Computed values

revPBE+D3 run on nickelphosphide (Ni3P) finished: lattice parameter a = 8.794 angstrom, cell parameter along the c axis = 4.307 angstrom; vs measured: a = 8.954, c = 4.386 Å (tI32)
GGA-PBE run on hcp Os finished: G_iso = 262 GPa, isotropic Young's modulus = 645 GPa, Poisson coefficient ν in the isotropic approximation = 0.231, C11 = 733 GPa, C12 = 222 GPa, C13 = 218 GPa; vs measured: shear modulus 275.2 GPa (single crystal, Hill average of measured single-crystal constants), Young's modulus 675.2 GPa (single crystal, Hill average of measured single-crystal constants), Poisson's ratio 0.25 (hcp, 298 K, annealed), C11 749.5 GPa (single crystal, 300 K), C12 229.9 GPa (single crystal, 300 K), C13 217.8 GPa (single crystal, 300 K)